Calculated properties

At the rev-vdW-DF2 level, IScTe (Pmmn) shows a ΔH_f of -1.25 eV per atom.

At the r2SCAN level, Nb2Cu2Ga3 (Cmcm) shows a ΔH_f of -0.23 eV per atom.

According to r2SCAN, Ba3Cu4Sb4 (Immm) has a ΔH_f of -0.59 eV per atom.

At the r2SCAN level, AsNiTi (Pnma) shows a ΔH_f of -0.83 eV per atom.

At the r2SCAN level, cesium ruthenate(VI) (Cs2RuO4) (Pnma) shows a ΔH_f of -1.50 eV per atom.

According to PBEsol, CaGa2 (P6_3/mmc) has a ΔH_f of -0.56 eV per atom. Experimentally, it has a formation enthalpy of -116 kJ/mol (give or take 0.05, at 298 K, by liquid-gallium solution calorimetry).

At the HSE06+D3 level, S3Se3Zr2 (Pm) shows a ΔH_f of -1.31 eV per atom.

According to r2SCAN, Cu3WO6 (Pa-3) has a ΔH_f of -1.36 eV per atom.

According to r2SCAN, InPt2Sb (P-6m2) has a ΔH_f of -0.57 eV per atom.

At the r2SCAN level, GdSn2Zn (P4/nmm) shows a ΔH_f of -0.47 eV per atom.

According to r2SCAN, CaY2O (R-3m) has a ΔH_f of -1.43 eV per atom.

According to r2SCAN, B24GeRu15 (P3m1) has a ΔH_f of -0.23 eV per atom.

At the r2SCAN level, BaNiAl4 (Pmma) shows a ΔH_f of -0.41 eV per atom.

According to r2SCAN+rVV10, SbSi3Te6 (P2_1/m) has a ΔH_f of 0.07 eV per atom.

At the r2SCAN level, RhSSn (P2_1/c) shows a ΔH_f of -0.61 eV per atom.

At the r2SCAN+rVV10 level, Y7Te2 (Pnma) shows a ΔH_f of -0.67 eV per atom.

At the r2SCAN+rVV10 level, InO2Sc3 (Pmmn) shows a ΔH_f of -2.33 eV per atom.

According to r2SCAN, AsHf2Zr (P4_2/n) has a ΔH_f of -0.77 eV per atom.

At the rev-vdW-DF2 level, 1T-hafnium(IV) sulfide (P-3m1) shows a ΔH_f of -1.64 eV per atom.

According to r2SCAN, Cl3SrTl (Pnma) has a ΔH_f of -2.17 eV per atom.

At the r2SCAN level, Rh6Si4Sr (P-6m2) shows a ΔH_f of -0.92 eV per atom.

According to r2SCAN+rVV10, O6SnTi2 (P4_2/mnm) has a ΔH_f of -2.87 eV per atom.

At the r2SCAN level, GeIrTe (Pbca) shows a ΔH_f of -0.24 eV per atom.

According to r2SCAN, AgBa (Pnma) has a ΔH_f of -0.26 eV per atom.